Simulation summary

We ran PET-OMat-S (machine-learned potential) on TiCrC2 [R-3m] and found that its C44 is 185.9 GPa, its Voigt-Reuss-Hill Poisson ratio ν_VRH is 0.210, its longitudinal acoustic velocity (polycrystalline average) is 9.053 km/s, its transverse sound velocity vt of the polycrystalline aggregate is 5.482 km/s and its Debye temperature from elastic wave velocities is 858.0 K.
When Pd3Pb [Pm-3m] is calculated with DFT (PBEsol), the C44 is 69.21 GPa, the Voigt-Reuss-Hill Poisson ratio ν_VRH is 0.346, the longitudinal acoustic velocity (polycrystalline average) is 4.191 km/s, the transverse sound velocity vt of the polycrystalline aggregate is 2.035 km/s and the Debye temperature from elastic wave velocities is 267.7 K.
We ran PET-OMAD-S (machine-learned potential) on SnSi3 [P-4m2] and found that its C44 is 44.25 GPa, its Voigt-Reuss-Hill Poisson ratio ν_VRH is 0.287, its hardness (Vickers, empirical estimate) is 5.336 GPa, its longitudinal acoustic velocity (polycrystalline average) is 5.708 km/s, its transverse sound velocity vt of the polycrystalline aggregate is 3.119 km/s and its Debye temperature from elastic wave velocities is 363.1 K.
When CsCl-type CdLa is calculated with DFT (PBEsol), the C44 is 36.23 GPa and the Voigt-Reuss-Hill Poisson ratio ν_VRH is 0.337.
We ran MACE-MPA-0 (machine-learned potential) on NbTiCN [No. 123] and found that its C44 is 138.4 GPa, its Voigt-Reuss-Hill Poisson ratio ν_VRH is 0.268, its longitudinal acoustic velocity (polycrystalline average) is 8.906 km/s, its transverse sound velocity vt of the polycrystalline aggregate is 5.017 km/s and its Debye temperature from elastic wave velocities is 760.1 K. In experiments on NbTiCN (alloy, Fm-3m), the Poisson's ratio is 0.22 (sound velocity).
We ran PET-OMAD-S (machine-learned potential) on chalcopyrite SnZnAs2 [No. 122] and found that its C44 is 38.76 GPa, its Voigt-Reuss-Hill Poisson ratio ν_VRH is 0.287, its longitudinal acoustic velocity (polycrystalline average) is 4.181 km/s, its transverse sound velocity vt of the polycrystalline aggregate is 2.286 km/s and its Debye temperature from elastic wave velocities is 259.4 K. Experiment gives it a transverse speed of sound of 2.49 km/s and a Debye temperature of 271 K (chalcopyrite).
When Bi2Mg3 [No. 164] (in the Mg3Sb2 lattice) is calculated with DFT (LDA), the C44 is 23.40 GPa, the Voigt-Reuss-Hill Poisson ratio ν_VRH is 0.347, the longitudinal acoustic velocity (polycrystalline average) is 3.614 km/s, the transverse sound velocity vt of the polycrystalline aggregate is 1.749 km/s and the Debye temperature from elastic wave velocities is 199.3 K. In experiments on unstrained Bi2Mg3 (P-3m1), the longitudinal speed of sound is 3.12 km/s (polycrystal, resonant ultrasound spectroscopy), the transverse speed of sound is 1.52 km/s and the Debye temperature is 175 K (single crystal, calorimetric, T^3 term of low-temperature heat capacity).
When 2H-CuScO2 [P63/mmc] is calculated with PET-OMAD-S (machine-learned potential), the C44 is 6.31 GPa, the Voigt-Reuss-Hill Poisson ratio ν_VRH is 0.399, the longitudinal acoustic velocity (polycrystalline average) is 6.298 km/s, the transverse sound velocity vt of the polycrystalline aggregate is 2.587 km/s and the Debye temperature from elastic wave velocities is 375.1 K.
We ran PET-OMAD-S (machine-learned potential) on Al5PtTa2 [No. 123] and found that its C44 is 71.78 GPa, its Voigt-Reuss-Hill Poisson ratio ν_VRH is 0.290, its longitudinal acoustic velocity (polycrystalline average) is 5.119 km/s, its transverse sound velocity vt of the polycrystalline aggregate is 2.783 km/s and its Debye temperature from elastic wave velocities is 368.6 K.
We ran PET-OMAD-S (machine-learned potential) on Al3Co [No. 123] and found that its C44 is 15.14 GPa and its Voigt-Reuss-Hill Poisson ratio ν_VRH is 0.335.
When CaAl2Si2-type Cd2BaAs2 is calculated with PET-OMAD-S (machine-learned potential), the C44 is 23.51 GPa, the Voigt-Reuss-Hill Poisson ratio ν_VRH is 0.267, the longitudinal acoustic velocity (polycrystalline average) is 3.585 km/s, the transverse sound velocity vt of the polycrystalline aggregate is 2.023 km/s and the Debye temperature from elastic wave velocities is 223.9 K.
We ran PET-OMat-S (machine-learned potential) on Al2AgTi [No. 119] and found that its C44 is 40.19 GPa, its Voigt-Reuss-Hill Poisson ratio ν_VRH is 0.334, its longitudinal acoustic velocity (polycrystalline average) is 5.340 km/s, its transverse sound velocity vt of the polycrystalline aggregate is 2.669 km/s and its Debye temperature from elastic wave velocities is 350.4 K.
We ran WC on Pb2HgTe3 [P-3m1] and found that its C44 is 14.10 GPa, its Voigt-Reuss-Hill Poisson ratio ν_VRH is 0.386, its longitudinal acoustic velocity (polycrystalline average) is 2.768 km/s, its transverse sound velocity vt of the polycrystalline aggregate is 1.194 km/s and its Debye temperature from elastic wave velocities is 127.2 K.
We ran DFT (PBEsol) on GaRhLi2 [No. 216] and found that its C44 is 64.96 GPa, its Voigt-Reuss-Hill Poisson ratio ν_VRH is 0.313, its longitudinal acoustic velocity (polycrystalline average) is 4.901 km/s, its transverse sound velocity vt of the polycrystalline aggregate is 2.557 km/s and its Debye temperature from elastic wave velocities is 362.7 K.
We ran PET-OMAD-S (machine-learned potential) on Al2BSb3 [No. 156] and found that its C44 is 25.96 GPa, its Voigt-Reuss-Hill Poisson ratio ν_VRH is 0.285, its hardness (Vickers, empirical estimate) is 4.544 GPa, its longitudinal acoustic velocity (polycrystalline average) is 4.606 km/s, its transverse sound velocity vt of the polycrystalline aggregate is 2.524 km/s and its Debye temperature from elastic wave velocities is 285.8 K.
When Nb2SiAs [P63/mmc] is calculated with PET-OMAD-S (machine-learned potential), the C44 is 135.2 GPa, the Voigt-Reuss-Hill Poisson ratio ν_VRH is 0.292, the longitudinal acoustic velocity (polycrystalline average) is 5.933 km/s, the transverse sound velocity vt of the polycrystalline aggregate is 3.218 km/s and the Debye temperature from elastic wave velocities is 414.2 K.
We ran MACE-MPA-0+D3(BJ) (machine-learned potential) on MgSiO3 [R-3c] and found that its C44 is 41.57 GPa, its Voigt-Reuss-Hill Poisson ratio ν_VRH is 0.272, its longitudinal acoustic velocity (polycrystalline average) is 7.637 km/s, its transverse sound velocity vt of the polycrystalline aggregate is 4.273 km/s and its Debye temperature from elastic wave velocities is 644.8 K. As measured, MgSiO3 (enstatite, Pbca) has a Poisson's ratio of 0.22 and a Debye temperature of 731 K (from elastic constants, from room-temperature mean sound velocity). As measured, MgSiO3 (perovskite, Pnma) has a longitudinal speed of sound of 10.94 km/s (298 K, isotropic average) and a transverse speed of sound of 6.69 km/s (298 K, isotropic average).
When rock-salt ZrC [Fm-3m] is calculated with DFT (PBEsol), the C44 is 156.4 GPa, the Voigt-Reuss-Hill Poisson ratio ν_VRH is 0.208, the longitudinal acoustic velocity (polycrystalline average) is 8.319 km/s, the transverse sound velocity vt of the polycrystalline aggregate is 5.051 km/s and the Debye temperature from elastic wave velocities is 711.4 K. In the lab, it shows a C44 of 159.3 GPa (rock salt, single crystal), a Poisson's ratio of 0.192, a longitudinal speed of sound of 8.24 km/s (298 K) and a Debye temperature of 649 K (calorimetric, per gram-atom basis, average or preferred value, low-temperature heat capacity).
We ran PET-OMAD-S (machine-learned potential) on Al2GaPN2 [No. 156] and found that its C44 is 62.57 GPa, its Voigt-Reuss-Hill Poisson ratio ν_VRH is 0.289, its hardness (Vickers, empirical estimate) is 9.754 GPa, its longitudinal acoustic velocity (polycrystalline average) is 7.653 km/s, its transverse sound velocity vt of the polycrystalline aggregate is 4.168 km/s and its Debye temperature from elastic wave velocities is 580.0 K.
We ran DFT (r2SCAN) on AlMoWTi [No. 216] and found that its C44 is 106.5 GPa and its Voigt-Reuss-Hill Poisson ratio ν_VRH is 0.392.
When Al5MoTi2 [No. 123] is calculated with DFT (r2SCAN), the C44 is 103.0 GPa and the Voigt-Reuss-Hill Poisson ratio ν_VRH is 0.266.
We ran PET-MAD-S 1.6 (machine-learned potential) on TiZr2N [No. 194] and found that its C44 is 53.38 GPa, its Voigt-Reuss-Hill Poisson ratio ν_VRH is 0.255, its longitudinal acoustic velocity (polycrystalline average) is 5.986 km/s, its transverse sound velocity vt of the polycrystalline aggregate is 3.430 km/s and its Debye temperature from elastic wave velocities is 441.1 K.
When chalcopyrite CuGaTe2 [I-42d] is calculated with PET-OMAD-S (machine-learned potential), the C44 is 30.92 GPa, the maximum zone-centre vibrational frequency of the computational cell is 201.7 1/cm, the Voigt-Reuss-Hill Poisson ratio ν_VRH is 0.316, the longitudinal acoustic velocity (polycrystalline average) is 3.724 km/s, the transverse sound velocity vt of the polycrystalline aggregate is 1.933 km/s and the Debye temperature from elastic wave velocities is 214.9 K. In experiments on it, the longitudinal speed of sound is 3.985 km/s (polycrystal, ultrasonic pulse-echo), the transverse speed of sound is 2.072 km/s and the Debye temperature is 183 K (chalcopyrite).
We ran DFT (r2SCAN) on NbTa [No. 221] and found that its C44 is 42.58 GPa, its direction-averaged Drude plasma frequency is 9.017 eV, its directionally averaged resistivity–mean free path product is 4.137 10⁻¹⁶ Ω m², its Voigt-Reuss-Hill Poisson ratio ν_VRH is 0.384, its longitudinal acoustic velocity (polycrystalline average) is 4.482 km/s and its transverse sound velocity vt of the polycrystalline aggregate is 1.948 km/s.